Computed values

| compound | space group | case | theory | remark | result | measured |
|---|---|---|---|---|---|---|
| Zn-doped, O-deficient tetragonal HfO₂ (P42/nmc) with Zn on 9.38% of cation sites and compensating vacancies on 4.69% of O sites | - | zero stress, one Hf₂₉Zn₃O₆₁ special quasirandom structure (SQS) | r2SCAN meta-GGA | not checked against measurements; the tetragonal cell is distorted, and is tetragonal only on average | computed band gap (counting any defect levels) 4.59 eV | - |
| the 180° domain wall on (10-10) in wurtzite ZnO | - | the zigzag inversion boundary IDB*, at -3% biaxial strain across the polar axis | r2SCAN+rVV10 | not checked against measurements; small changes of the gap are unreliable | computed band gap (of a single domain, on the supercell's k-mesh) 1.17 eV; computed band gap (with the walls, on the supercell's k-mesh) 1.15 eV; valence band edge relative to a single domain's 0.07 eV; conduction band edge relative to a single domain's 0.05 eV | - |
| Al/Ta co-substituted Hf₀.₅Zr₀.₅O₂ (monoclinic, P21/c) with cation fractions of 12.5% and 12.5%, respectively | - | zero stress, one Hf₁₂Zr₁₂Al₄Ta₄O₆₄ special quasirandom structure (SQS) | HSE06 hybrid DFT | not checked against measurements | computed band gap (counting any defect levels) 5.11 eV | - |
| Y,Ce-codoped polar orthorhombic (Pca2_1) HfO₂ with Y on 6.25% and Ce on 3.12% of the cation sites and compensating vacancies on 1.56% of the O sites | - | cell relaxed to zero stress, single Hf₂₉Y₂CeO₆₃ SQS, all units switched together via the tetragonal structure | HSE06 on r2SCAN+rVV10 geometries | - | computed band gap (at the transition state) 4.02 eV | - |
| Ba-doped polar orthorhombic ZrO₂ (Pca2₁) with Ba on 3.12% of cation sites and charge-compensating vacancies on 1.56% of O sites | - | (001) film, +3% epitaxial strain, one Zr₃₁BaO₆₃ SQS supercell | HSE06 on r2SCAN+rVV10 geometries | not checked against measurements | computed band gap (counting any defect levels) 5.06 eV | - |
| Eu-doped polar orthorhombic Hf₀.₅Zr₀.₅O₂ (Pca2₁) with Eu on 6.25% of cation sites and charge-compensating vacancies on 1.56% of O sites | - | zero stress, one Hf₁₅Zr₁₅Eu₂O₆₃ special quasirandom structure (SQS) | r2SCAN meta-GGA | not checked against measurements; 4f levels left out | computed band gap (counting any defect levels) 3.84 eV | - |
| Gd,Ti-codoped polar orthorhombic (Pca2_1) Hf₀.₅Zr₀.₅O₂ with Gd on 12.5% and Ti on 6.25% of the cation sites and compensating vacancies on 3.12% of the O sites | - | cell relaxed to zero stress, single Hf₁₃Zr₁₃Gd₄Ti₂O₆₂ SQS, lowest-energy polarization inversion path found with no imposed uniformity, 32 f.u. | HSE06 on r2SCAN+rVV10 geometries | the polar phase is strongly distorted; 4f levels left out | computed band gap (at the transition state) 4.74 eV | - |
| perovskite-type SrTiO₃ in which barium replaces 4 of the strontium atoms in 8 formula units | - | one quasi-random cell, stress-free, space group Cc | HSE06 on r2SCAN+rVV10 geometries | not checked against measurements | computed band gap 3.60 eV | - |
| zinc blende Al0.67Sc0.33N with Ca on 4.17% of the cation sites and O on 4.17% of the anion sites | - | stress-free, one quasi-random Al30Sc16Ca2N46O2 cell | r2SCAN meta-GGA | the same calculation in HSE06 missed its lab check | computed band gap (counting any defect levels) 2.74 eV | - |
| O-deficient t-Hf₀.₅Zr₀.₅O₂ (P42/nmc) with 1.56% of O sites vacant and uncompensated | - | lattice-matched to the polar phase's (001) plane under -2% biaxial strain, own minimum-energy orientation, cation disorder from a single Hf₁₆Zr₁₆O₆₃ SQS | HSE06 on r2SCAN+rVV10 geometries | not checked against measurements | computed band gap (counting any defect levels) 2.28 eV | - |
| Yb-doped, O-deficient tetragonal HfO₂ (P42/nmc) with Yb on 12.5% of cation sites and compensating vacancies on 3.12% of O sites | - | zero stress, one Hf₂₈Yb₄O₆₂ special quasirandom structure (SQS) | HSE06 on r2SCAN+rVV10 geometries | not checked against measurements; the tetragonal cell is distorted, and is tetragonal only on average; 4f levels left out | computed band gap (counting any defect levels) 5.96 eV | - |
| Ce:Hf₀.₅Zr₀.₅O₂ in the non-polar Pbcn phase, 3.12% Ce on cation sites | - | zero stress, one Zr₁₆Hf₁₅CeO₆₄ special quasirandom structure (SQS) | r2SCAN+rVV10 | not checked against measurements | computed band gap (counting any defect levels) 2.55 eV | - |
| orthorhombic Pca2₁ HfO₂ with Zr on 50% of cation sites, the dopants ordered in consecutive neighbouring cation planes perpendicular to the polar phase's a axis | - | uniform switching with interconversion of polar and spacer layers, Hf₁₆Zr₁₆O₆₄ supercell, no external stress | HSE06 on r2SCAN+rVV10 geometries | another path to the same state is lower | computed band gap (at the transition state) 6.30 eV | - |
| TiO₂:Al,F (α-PbO₂ structure, 1 Al_Ti and 1 F_O per cell of 8 f.u.) | - | lowest-energy configuration found, zero stress, space group P1 | HSE06 on r2SCAN+rVV10 geometries | not checked against measurements; the α-PbO2-type cell's phonons weren't tested | computed band gap 4.25 eV | - |
| wurtzite-type GaN with lutetium substituted on 25% of the cation sites | - | zero stress, one Ga₃₆Lu₁₂N₄₈ special quasirandom structure (SQS) | HSE06 on r2SCAN+rVV10 geometries | this method missed its lab check | computed band gap (counting any defect levels) 3.23 eV | - |
| anatase-phase TiO₂ with 4 In substituted for Ti and 2 O atoms removed in a cell of 8 formula units | - | space group C2/m, lowest-energy configuration sampled, fully relaxed at zero pressure | HSE06 on r2SCAN+rVV10 geometries | not checked against measurements; the anatase cell is partly reconstructed | computed band gap 4.92 eV | - |
| a parallel bilayer of MoS2 in AbA BcB stacking | - | at -1% biaxial strain, sites lettered from the bottom, anions in capitals | HSE06 on r2SCAN+rVV10 geometries | not checked against measurements | computed band gap 1.99 eV | - |
| zinc blende Al₀.₇₅Sc₀.₂₅N doped with Ge on 6.25% of cation sites, charge-compensated by cation vacancies on 2.08% of cation sites | - | zero stress, one Al₃₂Sc₁₂Ge₃N₄₈ special quasirandom structure (SQS) | r2SCAN meta-GGA | the same calculation in HSE06 missed its lab check | computed band gap (counting any defect levels) 2.29 eV | - |
| bilayer of WSSe (S-W-Se from the bottom) in AbA BcB stacking | - | bottom-up stacking notation, uppercase anions | HSE06 on r2SCAN+rVV10 geometries | not checked against measurements | computed band gap 1.45 eV | - |
| rutile germanium dioxide | P4₂/mnm | - | G0W0@PBEsol on r2SCAN+rVV10 geometries | not checked against measurements | computed band gap 4.25 eV | band gap 4.6 eV (rutile) |
| orthorhombic perovskite neodymium scandate | - | - | DD-PBE0 on r2SCAN+rVV10 geometries | 4f levels left out | computed band gap 6.43 eV | NdScO3 (Pnma): band gap 5.52 eV (film, ellipsometry) |
| parallel-stacked 4-layer WS₂ with an AbA BcB AbA BcB sequence | - | bottom-up stacking notation, uppercase anions | HSE06 on r2SCAN+rVV10 geometries | not checked against measurements | computed band gap 1.72 eV | - |
| wz-AlN:Mg,Ta with 33.3% Mg and 16.7% Ta as percentages of all cation sites | - | zero stress, one Al₂₄Mg₁₆Ta₈N₄₈ special quasirandom structure (SQS) | HSE06 on r2SCAN+rVV10 geometries | this method missed its lab check | computed band gap (counting any defect levels) 2.65 eV | - |
| P21/c monoclinic phase of HfO₂ with Ba dopants at 3.12% of cation sites and charge-neutralizing O vacancies at 1.56% of sites | - | lattice-matched to the polar phase's (001) plane under 0% biaxial strain, own minimum-energy orientation, cation disorder from a single Hf₃₁BaO₆₃ SQS | r2SCAN meta-GGA | not checked against measurements | computed band gap (counting any defect levels) 4.60 eV | - |
| Sc-doped polar orthorhombic ZrO₂ (Pca2₁) with Sc on 6.25% of cation sites and charge-compensating vacancies on 1.56% of O sites | - | (001) film, +2% epitaxial strain, one Zr₃₀Sc₂O₆₃ SQS supercell | DFT (PBEsol) | not checked against measurements | computed band gap (counting any defect levels) 3.41 eV | - |
| Ti-doped polar orthorhombic ZrO₂ (Pca2₁) with Ti on 18.8% of cation sites | - | cell relaxed to zero stress, single Zr₂₆Ti₆O₆₄ SQS, lowest-energy polarization inversion path found with no imposed uniformity, 32 f.u. | HSE06 on r2SCAN+rVV10 geometries | the saddle is unconfirmed | computed band gap (at the transition state) 4.66 eV | - |
| Ba-doped polar orthorhombic Hf₀.₅Zr₀.₅O₂ (Pca2₁) with Ba on 3.12% of cation sites and charge-compensating vacancies on 1.56% of O sites | - | (111) film, -1% epitaxial strain, one Zr₁₆Hf₁₅BaO₆₃ SQS supercell | HSE06 on r2SCAN+rVV10 geometries | not checked against measurements | computed band gap (counting any defect levels) 5.41 eV | - |
| magnesium-doped ZrO₂, antipolar orthorhombic phase (Pbca), 3.12% of cation sites doped, 1.56% of oxygen sites vacant as compensation | - | lattice-matched to the polar phase's (111) plane under +2% biaxial strain, own minimum-energy orientation, cation disorder from a single Zr₃₁MgO₆₃ SQS | r2SCAN+rVV10 | not checked against measurements | computed band gap (counting any defect levels) 4.00 eV | - |
| Sr-doped rocksalt Zn₀.₆₇Mg₀.₃₃O with 8.33% of the cation sites substituted | - | zero stress, one Zn₂₈Mg₁₆Sr₄O₄₈ special quasirandom structure (SQS) | HSE06 on r2SCAN+rVV10 geometries | this method missed its lab check | computed band gap (counting any defect levels) 3.53 eV | - |
| AlN in the wurtzite structure with 12.5% Mg and 12.5% Zr cation substitution in the form of all-dopant cation columns along the c direction | - | Al₃₆Mg₆Zr₆N₄₈ supercell, cell shape and volume relaxed to zero stress | DFT-LDA | the same calculation in HSE06 missed its lab check | computed band gap (counting any defect levels) 3.14 eV | - |
| perovskite CaTiO₃ with 1 Y substituting for Ti and 1 H interstitial per 8 formula units | - | lowest-energy configuration found, zero stress, space group P1 | HSE06 on r2SCAN+rVV10 geometries | not checked against measurements | computed band gap 4.14 eV | - |
| polar orthorhombic (Pca21) Hf0.5Zr0.5O2 with Sc on 12.5% of the cation sites and compensating vacancies on 3.12% of the O sites | - | stress-free, one quasi-random Hf14Zr14Sc4O62 cell | HSE06 hybrid DFT | not checked against measurements | computed band gap (counting any defect levels) 5.29 eV | - |